At the HSE06 hybrid DFT level, Ba2RuInO6 (space group Fm-3m) (remark: not the ground state) shows a hole mass (harmonic mean over directions) of 2.213 m_e, a shear modulus (Hill average) of 86.68 GPa, a Young's modulus (Hill average) of 219.8 GPa, an elastic constant C11 of 276.9 GPa, an elastic constant C12 of 98.09 GPa and an elastic constant C44 of 84.91 GPa.

At the PET-OMAD-S (machine-learned potential) level, half-Heusler ScAuSn (space group F-43m) (at 3 GPa) shows a mean lattice thermal conductivity at 300 K of 11.17 W/(m K) and a mean lattice thermal conductivity at 300 K with a single isotope of each element of 11.27 W/(m K). In experiments on ScAuSn (F-43m) at ambient pressure, the thermal conductivity is 11 W/(m K) (polycrystal, 295 K, less the electrons' part, flash diffusivity with Dulong-Petit heat capacity).

According to DFT (PBEsol), InKSTe (space group Cc) (lattice parameters set to AgInSTe values) has a lowest optical phonon at the zone centre (negative if imaginary) of 44.20 cm⁻¹.

According to HISS, PbSi2CGe2 (space group P3m1) (+3% biaxial strain in (11-20), no Poisson relaxation) has an energy relative to the unstrained cell of 25.01 meV/atom and a mean in-plane stress, positive in tension of 6.268 GPa.

According to PET-MAD-S 1.6 (machine-learned potential), cesium gold iodide (Cs3AuI2) (space group I4/mmm) has an elastic constant C44 of 2.51 GPa, a Poisson's ratio (Hill average) of 0.274, a longitudinal speed of sound in a polycrystal of 1.929 km/s, a transverse speed of sound in a polycrystal of 1.077 km/s and an elastic Debye temperature of 93.92 K.

At the WC level, Mn2FeIn (space group P4/mmm) shows a net moment of 1.85 μB/atom.

According to DFT (PBEsol), strontium titanium nickel arsenide (SrTiNiAs2) (space group I-4m2) (remark: without LO-TO splitting) has a top optical phonon of 321 cm-1.

At the optPBE-vdW level, TiRhPdAg (space group Pmmm) (remark: without LO-TO splitting) shows a top optical phonon of 223 cm-1.

According to MACE-MPA-0 (machine-learned potential), Ca2NiPtGa intermetallic (space group Imm2) (pressurized to 6 GPa) (remark: without LO-TO splitting) has a top optical phonon of 223 cm-1.

At the r2SCAN meta-GGA level, Ru3RhAl4 intermetallic (space group Pmmm) shows a volume of 13.2 Å³/atom.

According to HSE03, Hf2Zn2Sn intermetallic (space group Cmmm) has a density of states within about 0.2 eV of the Fermi level of 0.436 states/eV per atom.

At the r2SCAN meta-GGA level, Pd2CuSn4 intermetallic (space group R-3m) (biaxial ε_∥ = -0.8%, (10-10) plane) shows a density of states within about 0.2 eV of the Fermi level of 0.348 states/eV per atom, an energy relative to the unstrained cell of 0.998 meV/atom and a mean in-plane stress, positive in tension of -0.955 GPa.